Simulation summary

When ordered Si<sub>0.25</sub>Ge<sub>0.75</sub> in No. 115 is calculated with PBEsol, the average volume per atom is 22.2 Å³/atom. When CuAlTi<sub>2</sub>O<sub>6</sub> in No. 146 is calculated with PBEsol (remark: doubtful), the conduction-band effective mass is 2.96 mₑ. When Tl<sub>2</sub>OsCl<sub>3</sub>Br<sub>3</sub> in No. 42 (+1.2% (001) biaxial strain) is calculated with PBEsol, the lattice parameter a is 9.721 Å, the cell parameter along the b axis is 10.18 Å, the cell parameter along the c axis is 9.800 Å, the crystallographic density D<sub>x</sub> is 6.474 g cm⁻³, the average nearest-neighbour interatomic distance is 2.615 Å and the shortest center-to-vertex distance in the Os coordination polyhedron is 2.310 Å. In experiments on C (diamond, Fd-3m), the hole mass is 0.75 m_e (298 K). We ran rSCAN on lonsdaleite (C) and found that its harmonic mean of the directional hole effective masses is 0.422 mₑ. We ran PBE on Hg<sub>2</sub>ZnS<sub>3</sub> in No. 119 and found that its average volume per atom is 24.7 Å³/atom. Experiment gives Pd7Ga3 (C2/m) a = 13.595, b = 4.055, c = 5.443 Å (powder XRD, on the paper's own axes). When Pd7Ga3 in C2/m (-2% biaxial strain in the (001) plane) is calculated with r2SCAN, the lattice parameter a is 13.35 Å, the cell parameter along the b axis is 3.986 Å, the cell parameter along the c axis is 5.599 Å, the crystallographic density D<sub>x</sub> is 10.97 g cm⁻³, the average nearest-neighbour interatomic distance is 2.508 Å and the shortest center-to-vertex distance in the Ga coordination polyhedron is 2.485 Å. We ran Stillinger-Weber (force field) on ordered ZnS<sub>0.5</sub>Te<sub>0.5</sub> in No. 156 (at a pressure of 1.5 GPa) (remark: without LO-TO splitting) and found that its maximum zone-center phonon frequency (no LO-TO splitting) is 426 cm-1. In the lab, BaTiO3 (P4mm) shows an electronic permittivity of 5.8 (from n squared), a refractive index of 2.4 (average) and a size of the birefringence of 0.064 (single crystal, at 600 nm). We ran LDA on tetragonal BaTiO3 in P4mm and found that its lowest zone-center optical phonon frequency (negative if imaginary) is -93.43 cm-1, its average high-frequency dielectric constant is 6.434, its orientationally averaged refractive index in the long-wavelength limit is 2.537 and its birefringence n<sub>∥</sub> − n<sub>⊥</sub> relative to the optic axis is -0.109. We ran PBEsol on ordered Al<sub>0.75</sub>Ga<sub>0.25</sub>P in No. 215 and found that its enthalpy of formation is -0.53 eV per atom. We ran PET-OMAD-S (machine-learned potential) on Ga<sub>6</sub>Se<sub>7</sub> in No. 11 (remark: doubtful: it relaxed to a cell whose proportions differ from the given one's by over 8%) and found that its bulk modulus B<sub>0</sub> is 33 GPa. As measured, GeS2 (I-42d) has a volume of 22.88 Å³/atom (diffraction). We ran r2SCAN on tetragonal GeS<sub>2</sub> in No. 122 and found that its average volume per atom is 24.3 Å³/atom. We ran PBEsol on Fe<sub>5</sub>Co<sub>2</sub>Pd<sub>2</sub>Pt in No. 38 and found that its crystallographic density D<sub>x</sub> is 10.69 g cm⁻³, its average nearest-neighbour interatomic distance is 2.468 Å, its lattice parameter a is 2.720 Å, its cell parameter along the b axis is 4.186 Å, its cell parameter along the c axis is 21.96 Å and its mean distance d<sub>avg</sub> of the 12 nearest atoms from the Pt site is 2.628 Å. When HfTi<sub>2</sub>Nb<sub>3</sub>N<sub>6</sub> in No. 12 (uniaxially strained by +1% along [001]) is calculated with PBEsol, the largest Nb–ligand distance in the first coordination shell is 2.259 Å and the average Poisson strain is -0.299 %. When Li6Hf2O7 in C2/c (+2.4% uniaxial strain along [100]) is calculated with HSE06@PBE, the calculated minimum vertical band gap is 5.860 eV. When Sc<sub>2</sub>GaN<sub>3</sub> in No. 164 ([11-20] axis strained by -2.4%, remaining dimensions unchanged) is calculated with PET-MAD-S 1.6 (machine-learned potential), the lowest zone-center optical phonon frequency (negative if imaginary) is 114.0 cm-1. We ran PBE on AuTe2Cl in Cmcm (at 1 GPa) and found that its largest Te–ligand distance in the first coordination shell is 2.808 Å and its change in cell volume is -3.292 %. When SnSi<sub>2</sub>CGe<sub>2</sub> in No. 44 (uniaxially strained by +0.8% along [010]) is calculated with LDA, the calculated E<sub>gap</sub> is 0.00 eV. We ran PBEsol on Ge<sub>2</sub>ZrSnO<sub>6</sub> in No. 160 ((10-10) in-plane biaxial strain of +2%, no out-of-plane cell relaxation) and found that its conduction-band effective mass is 0.79 mₑ. As measured, AlP (F-43m) has a static permittivity of 9.8 (300 K). We ran RPBE+D4 on zinc-blende AlP in No. 216 and found that its static dielectric constant ε<sub>0</sub> is 10.0. When HfTiZr<sub>2</sub>O<sub>8</sub> in No. 121 (uniaxially strained by -0.75% along [001]) is calculated with PBE, the average volume per atom is 11.2 Å³/atom. We ran r2SCAN+rVV10 on simple cubic Bi in No. 221 (at a pressure of 3 GPa) and found that its near-Fermi-level density of states (DOS, window half-width ≈ 0.2 eV) is 0.499 states/eV per atom and its Fermi-surface average of v<sub>F</sub> is 18.41 10⁵ m/s. When Sb<sub>2</sub>FeNiS<sub>2</sub> in No. 6 is calculated with PBE (remark: doubtful), the mean distance d<sub>avg</sub> of the 8 nearest atoms from the Sb site is 2.903 Å. We ran PBE on NaLiTa<sub>2</sub>O<sub>6</sub> in No. 25 and found that its conduction-band effective mass is 0.48 mₑ. When Cu (Fm-3m) is measured, the volume is 11.81 Å³/atom (diffraction). We ran PBEsol on Cu and found that its average volume per atom is 11.4 Å³/atom.